DFT results

Mn2Ni2N (Cmmm, orthorhombic) / PBEsol / density of states within about 0.2 eV of the Fermi level 0.769 states/eV per atom / spin polarisation near the Fermi level -24.06 % / largest spin moment on one atom 2.558 μB
MoSiC2 (P-4m2, tetragonal), +1% equibiaxial strain in (001) / WC / density of states within about 0.2 eV of the Fermi level 0.664 states/eV per atom / mean Fermi velocity 3.951 10⁵ m/s
NbVS3Te (P3m1) / LDA / density of states within about 0.2 eV of the Fermi level 0.860 states/eV per atom / spin polarisation near the Fermi level 0.58 % / largest spin moment on one atom 0.198 μB
B2 NiAl (Pm-3m) / r2SCAN / density of states within about 0.2 eV of the Fermi level 0.396 states/eV per atom / mean Fermi velocity 7.630 10⁵ m/s / melting point 2070 K; vs experimental value: melting point = 1912 K
Pt5NiGe3Si (Amm2, orthorhombic), uniaxial strain ε = -3% along [100] / r2SCAN / density of states within about 0.2 eV of the Fermi level 0.405 states/eV per atom
TiMoSi4 (F222), +4.5% uniaxial strain along [001] / r2SCAN / density of states within about 0.2 eV of the Fermi level 0.338 states/eV per atom
MgLa2WO6 (R-3, rhombohedral), +2.4% equibiaxial strain in (11-20) / MS2 / density of states within about 0.2 eV of the Fermi level 0.413 states/eV per atom
MoTiC2 (P3m1), on the lattice of MoSiC2 / PBE / density of states within about 0.2 eV of the Fermi level 0.510 states/eV per atom
NbWMoSi6 (Fmm2, orthorhombic) / revTPSS / density of states within about 0.2 eV of the Fermi level 0.283 states/eV per atom
In4BSb5 (R3m, rhombohedral) / PBE / density of states within about 0.2 eV of the Fermi level 0.104 states/eV per atom
WAlN2 (P3m1) / TPSS / density of states within about 0.2 eV of the Fermi level 0.676 states/eV per atom / mean Fermi velocity 2.363 10⁵ m/s
ZnGeAl (P4mm) / PBE / density of states within about 0.2 eV of the Fermi level 0.400 states/eV per atom / mean Fermi velocity 11.06 10⁵ m/s
FeCo2Ni (P4/mmm, tetragonal), keeping the FePt2Ni lattice / vdW-DF-C09 / density of states within about 0.2 eV of the Fermi level 1.239 states/eV per atom / mean Fermi velocity 2.749 10⁵ m/s / spin polarisation near the Fermi level -73.61 % / largest spin moment on one atom 2.928 μB
Ag3In4 (I4/mmm, tetragonal), -3% equibiaxial strain in (001) / PBE+D3(BJ) / density of states within about 0.2 eV of the Fermi level 0.320 states/eV per atom
In3NSb2 (P3m1), on the lattice of In3NAs2 / optB86b-vdW / density of states within about 0.2 eV of the Fermi level 0.228 states/eV per atom
InAgF2Cl2 (P4mm, tetragonal) / r2SCAN / density of states within about 0.2 eV of the Fermi level 0.180 states/eV per atom
CuO2 (Cmcm), at 10 GPa / PBE+D3(BJ) / density of states within about 0.2 eV of the Fermi level 0.869 states/eV per atom
NaCl-type LuTe / r²SCAN+D4 / density of states within about 0.2 eV of the Fermi level 0.526 states/eV per atom / mean Fermi velocity 8.518 10⁵ m/s
InGa2Bi3 (P3m1, trigonal) / PBE / density of states within about 0.2 eV of the Fermi level 0.127 states/eV per atom
TaCo3 (Pm-3m, cubic), keeping the TaRu3 lattice / MS2 / density of states within about 0.2 eV of the Fermi level 0.374 states/eV per atom / mean Fermi velocity 3.196 10⁵ m/s / spin polarisation near the Fermi level -79.57 % / largest spin moment on one atom 0.934 μB
MoVB2 (I4_1md, tetragonal) / LDA / density of states within about 0.2 eV of the Fermi level 0.441 states/eV per atom
MoReS4, sheet / revPBE / density of states within about 0.2 eV of the Fermi level 0.497 states/eV per atom
NbTiCo4 (F-43m, cubic) / AM05 / density of states within about 0.2 eV of the Fermi level 1.512 states/eV per atom / largest spin moment on one atom 0.006 μB
HfTiCN (P3m1, trigonal) / r2SCAN / density of states within about 0.2 eV of the Fermi level 0.345 states/eV per atom / mean Fermi velocity 4.512 10⁵ m/s
MnCoNi6 (P4/mmm, tetragonal), (001) in-plane biaxial strain of +1.6%, no out-of-plane cell relaxation / PBEsol / density of states within about 0.2 eV of the Fermi level 1.191 states/eV per atom / spin polarisation near the Fermi level -63.91 % / largest spin moment on one atom 3.311 μB / mean in-plane stress, positive in tension 6.766 GPa
W3Nb2 (C2/m), on the lattice of W3Mo2 / PBEsol / density of states within about 0.2 eV of the Fermi level 0.458 states/eV per atom
TaCo2Ag (Fm-3m, cubic), keeping the TaRu2Ag lattice / SCAN (remark: doubtful) / density of states within about 0.2 eV of the Fermi level 0.639 states/eV per atom / spin polarisation near the Fermi level -27.46 %
Au3Sn3Si (Cm) / PBEsol / density of states within about 0.2 eV of the Fermi level 0.349 states/eV per atom
Ti3IrSi4 (Pm) / LDA / density of states within about 0.2 eV of the Fermi level 0.551 states/eV per atom
CoRh (P3m1, trigonal) / r²SCAN+rVV10 / density of states within about 0.2 eV of the Fermi level 1.176 states/eV per atom / spin polarisation near the Fermi level -34.58 % / largest spin moment on one atom 2.103 μB
VN (P-62m, hexagonal) / LDA / density of states within about 0.2 eV of the Fermi level 0.282 states/eV per atom
AgCu2Sn (R-3m), at 4.5 GPa / LDA / density of states within about 0.2 eV of the Fermi level 0.215 states/eV per atom